Simulation summary

1. orthorhombic lanthanum gallate (Pnma, orthorhombic), biaxially strained by +1.5% in the (001) plane: HISS calculated smallest valence-to-conduction band gap at the same k-point 6.391 eV; vs measured: unstrained LaGaO3 (Pnma): band gap = 4.4 eV
2. BaSiS3 (C2/m, monoclinic): GGA-PBEsol calculated smallest valence-to-conduction band gap at the same k-point 2.933 eV